Calculated properties

When Rb2Mn(HPO4)(H2PO4)F2 in P21, No. 4 is calculated with r²SCAN+U, the formation energy is -2.26 eV/atom. We ran r²SCAN+rVV10 on Pb3Ga4O12 in P-1, No. 2 and found that its theoretical band gap is 0.60 eV. As measured, BaSnO3 (Pm-3m) has a Young's modulus of 244 GPa (ceramic, 298 K, 95% dense). As measured, BaSnO3 (cubic, Pm-3m) has a shear modulus of 99.9 GPa (ceramic, 298 K, about 95% dense). We ran r²SCAN on barium stannate in R-3, No. 148 and found that its shear modulus is 40 GPa and its Young's modulus is 106 GPa. When Mg2ZnP2 in P3m1, No. 156 is calculated with HSE, the theoretical least direct gap is 2.21 eV. In the lab, GaSb (F-43m) shows a formation enthalpy of -43.9 kJ/mol (298 K). We ran r²SCAN+rVV10 on zinc-blende gallium antimonide and found that its formation energy is -0.21 eV/atom. We ran GGA-PBEsol on Hf4CN3 in R-3m, No. 166 and found that its bulk modulus is 273 GPa. When MgBeTe2 in I-42d is calculated with HSE, the theoretical least direct gap is 2.86 eV. We ran rev-vdW-DF2 on AlGeSe3 in R-3, No. 148 and found that its density is 4.78 g/cm³ and its energy above competing phases is 5 meV/atom. When Zr5AgSn3(11-22) surface in P63/mcm, No. 193 is calculated with r²SCAN, the work function is 3.95 eV. We ran r²SCAN on BaMg2S3 in Cmcm, No. 63 and found that its volume is 26.3 Å³/atom. We ran r²SCAN on MnCo4Ge6(100) surface in I-42m, No. 121 (remark: perhaps lowered by a distortion) and found that its surface energy is 1.31 J/m2. When NbMnSi in P-62m, No. 189 is calculated with r²SCAN+rVV10, the density is 6.82 g/cm³, the energy above competing phases is 13 meV/atom, the cohesive energy is 5.62 eV/atom and the states at Fermi level is 0.55 per eV per atom. When Mn3Ga in I4/mmm, No. 139 is calculated with the RPA on formation and cohesion (on r²SCAN's orbitals), the cohesive energy by the RPA is 2.67 eV per atom. We ran PBEsol+DMFT at 600 K with a fixed double counting, paramagnetic on ScMn2B in Cmcm (double counting: fixed, bands: pbesol, kelvin: 600) and found that its paramagnet's gap by DMFT is 0.0 eV, its mass enhancement by DMFT is 2.70, its electronic heat capacity coefficient γ by DMFT, per formula unit is 32.7 mJ/(mol K²), its paramagnet's largest lasting local moment along one axis by DMFT is 1.40 μB and its largest instantaneous local moment along one axis by DMFT is 2.46 μB. When C16H10N2 in P21/c, No. 14 is calculated with r²SCAN+D4, the volume is 10.0 Å³/atom. When cubic potassium calcium chloride is calculated with HSE, the theoretical band gap is 6.14 eV. When Sc3FeGe3 in C2/m is calculated with r²SCAN, the density is 5.40 g/cm³, the energy above competing phases is 27 meV/atom, the cohesive energy is 4.79 eV/atom and the states at Fermi level is 0.44 per eV per atom. When Fe2MnGa(112) surface in Immm, No. 71 is calculated with r²SCAN, the surface energy is 1.69 J/m2. When 6H-perovskite Ba3ErMn2O9(10-12) surface is calculated with r²SCAN, the surface energy is 0.96 J/m2. Experiment gives MgAlBO4 (Pnma) a density of 3.45 g/cm³ (sinhalite, single crystal, 298 K, natural gem). We ran derived from the RPA on the volume (on r²SCAN's orbitals) on sinhalite (MgAlBO4) and found that its density by the RPA is 3.445 g/cm³. We ran r²SCAN on Sr2MgWO6 in I4/m and found that its volume is 12.4 Å³/atom. When Fe8Co2Ga(001) surface in C2/m, No. 12 is calculated with r²SCAN, the surface energy is 2.26 J/m2. We ran r²SCAN on strontium magnesium fluoride in Cmc21, No. 36 and found that its formation energy is -4.02 eV/atom. When ZrWTc2(110) surface in Fm-3m, No. 225 is calculated with r²SCAN, the surface energy is 2.77 J/m2. We ran G0W0 with the Bethe-Salpeter equation (from r²SCAN) on SrSiO3 in P-1 and found that its theoretical optical gap by G0W0 and the Bethe-Salpeter equation is 6.84 eV, its energy of the lowest direct exciton by G0W0 and the Bethe-Salpeter equation is 6.84 eV and its theoretical binding energy of the exciton that the optical gap counts is 0.72 eV. When ZnBeTe2 in I-42d, No. 122 is calculated with r²SCAN+rVV10, the volume is 25.2 Å³/atom. We ran HSE on Sr2Sn(OH)8 in P21/c and found that its theoretical least direct gap is 5.85 eV. When BaRuO3 (3C cubic perovskite, Pm-3m) is measured, the saturation moment per atom is 0.16 μB. We ran r²SCAN on 6H-BaRuO3 in P63/mmc and found that its net magnetic moment is 0.40 μB/atom. When NaTl2ScF6 in Fm-3m, No. 225 is calculated with r²SCAN, the bulk modulus is 49 GPa. When Cr5Si in Cmmm, No. 65 is calculated with GGA-PBEsol, the bulk modulus is 269 GPa. When Fe2Co3 in I4/mmm, No. 139 is calculated with r²SCAN, the energy given off on taking up solid S is 1.02 eV per S atom and the mass that the first step takes up as S is 3.7 %. When Nb3GaC2 in P63/mmc, No. 194 is calculated with r²SCAN, the formation energy is -0.64 eV/atom.